Simulation summary

At the PBEsol level, RbBrF6 (space group R-3m) (remark: doubtful) shows a volume of 17.3 Å³ per atom.

At the PET-OMat-S (machine-learned potential) level, Pd4AuCuSn2 (space group Pmmm) (-1.5% biaxial strain in the (001) plane) shows a volume of 16.5 Å³ per atom.

At the PET-OMat-S (machine-learned potential) level, OsFeP2 (space group P21/m) shows a volume of 12.7 Å³ per atom.

When CuRh2O4 (I41/amd) is measured, the volume is 10.76 Å³/atom (295 K, diffraction). According to MACE-MPA-0 (machine-learned potential), CuRh2O4 (space group Fd-3m) has a volume of 11.4 Å³ per atom.

According to PBEsol, Mg3Lu4Al (space group P4/mmm) has a volume of 23.8 Å³ per atom.

Experimentally, ZrIrSn (P-62m) has a volume of 18.88 Å³/atom (diffraction). According to PET-MAD-S 1.6 (machine-learned potential), ZrIrSn (space group P-62m) has a volume of 19.2 Å³ per atom.

According to WC, PbMgSn2Se4 (space group Cmmm) has a volume of 25.4 Å³ per atom.

At the HSE06 level, Rb4AuI2Cl (space group Imma) shows a volume of 46.4 Å³ per atom.

At the PBEsol level, Na2NiSnO4 (space group P2/m) (moments aligned in the same direction) shows a volume of 11.2 Å³ per atom.

According to SevenNet-l3i5 (machine-learned potential), Zr2CrAg (space group P4/mmm) (biaxially strained by -2% in the (001) plane) has a volume of 18.3 Å³ per atom.

According to r2SCAN, Ba2CoOsO6 (space group Fm-3m) (remark: not the ground state) has a volume of 13.1 Å³ per atom.

In experiments on BaVAs2O8 (P21/c), the volume is 13.99 Å³/atom (diffraction). According to r2SCAN, BaVAs2O8 (space group C2/m) has a volume of 14.4 Å³ per atom.

According to MS-B86bl, RuNiAl (space group P3m1) (remark: doubtful) has a volume of 13.1 Å³ per atom.

According to r2SCAN, HfTa3W4 (space group P4/mmm) has a volume of 17.2 Å³ per atom.

At the HSEsol level, Ni8Si (space group I4/mmm) (remark: doubtful) shows a volume of 10.5 Å³ per atom.

According to PBEsol, Cs2H2SSe (space group P-1) (P-1 atomic arrangement with 100% mixed pairs) has a volume of 31.0 Å³ per atom.

Measurements on unstrained AlN (P63mc) find a volume of 10.43 Å³/atom (diffraction). At the rVV10 level, B1 AlN (under uniaxial strain of -0.75% in the [001] direction) shows a volume of 8.6 Å³ per atom.

According to r2SCAN+SOC, SrPdAuAsSb (space group P4/nmm) has a volume of 22.8 Å³ per atom.

At the PBEsol level, MnFe4PdPt2 (space group Pmmm) shows a volume of 13.1 Å³ per atom.

At the SevenNet-l3i5 (machine-learned potential) level, SrTaO3 (space group I4/mcm) (under uniaxial strain of +0.5% in the [110] direction) shows a volume of 13.4 Å³ per atom.

According to r2SCAN, famatinite-type In3GaAs4 (space group I-42m) has a volume of 27.0 Å³ per atom.

Experiment gives BiAsO4 (P21/c) a volume of 13.35 Å³/atom (diffraction). At the MACE-MPA-0 (machine-learned potential) level, BiAsO4 (space group I41/amd) shows a volume of 14.8 Å³ per atom.

At the HSE06 level, HfZr7N8O4 (space group Imm2) shows a volume of 17.6 Å³ per atom.

According to HSE06, Cd2Hg3S5 (space group R3m) (under uniaxial strain of -1.2% in the [1-100] direction) has a volume of 25.8 Å³ per atom.